DFT results

formula	space group	system	expt.	functional	remark	result
InGa₂N₃	P3m1	neutral gallium vacancy (site 4 of 4), 36-atom cell	-	PBE	doubtful: the moment doesn't fit the electron count, so bands are partly filled on this k-mesh	net spin moment of the cell 2.859 μB; largest spin moment on one atom 0.444 μB
Ge₂SiC	P4̄m2	-	-	rev-vdW-DF2	-	density of states within about 0.4 eV of the Fermi level 0.070 states/eV per atom
zabuyelite (Li2CO3)	C2/c	(001) surface, 5.8 Å film	bulk Li2CO3 (C2/c): optical gap = 7.5 eV (roughly, between 7.1 and 7.6 eV by the onset's assumed shape, at 295 K, by reflection electron energy loss spectroscopy)	r2SCAN	-	calculated smallest direct gap 5.858 eV
aurostibite (gold diantimonide)	-	-	a = 6.65 Å (C2 (pyrite type), diffraction)	PBE	-	lattice constant a 6.780 Å
BeBrCl	Ima2	-	-	PBE+D3(BJ)	-	highest zone-centre vibration of the computed cell 648.6 cm⁻¹; energy of mixing from BeCl2 and BeBr2 in the Ibam structure 2.439 meV/atom
MoW₃P₄Br₄	-	atomically thin sheet	-	HSE06	-	calculated band gap 0.85 eV
Sc₂Sb₂SeTe₅(010) surface	Cm	4.0 Å film	-	PBE	-	ionization energy 4.94 eV
HfZr₄N₅	C2/m	-	-	PBEsol	-	density of states within about 0.4 eV of the Fermi level 0.324 states/eV per atom
1T-stannic sulfide	-	atomically thin sheet, 2 layers	SnS2 (P-3m1): ionisation energy = 6.44 eV (single crystal, 300 K, slight surface contamination, possible band bending, XPS)	r2SCAN	-	ionization energy 7.09 eV
W₃MoS₈	P6̄m2	neutral tungsten vacancy (site 1 of 2), 48-atom cell, from the pure elements	-	r2SCAN+rVV10	doubtful: it includes the strain energy of another functional's geometry	defect formation energy 6.53 eV
Ta₂VC₃(101̄0) surface	P3̄m1	10.8 Å film	-	PBE	-	surface energy 3.25 J/m2
IrPd₂Ni₃Si₃	Amm2	-	-	LDA	doubtful: it includes the strain energy of another functional's geometry	energy of formation -0.63 eV/atom
Ga₄AlP₅(112̄0) surface	R3m	3.8 Å film	-	LDA	-	ionization energy 5.81 eV
LiBC₅(010) surface	Amm2	7.6 Å film	-	PBE	-	ionization energy 5.27 eV
SnSSe	C2/m	atomically thin sheet, 1 layer	-	TPSS	-	electron affinity 5.18 eV
zinc-blende ZnSe(110) surface	-	6.0 Å film	electron affinity = 4.12 eV ((110) face, photoemission ionisation energy minus band gap)	PBEsol	-	electron affinity 3.73 eV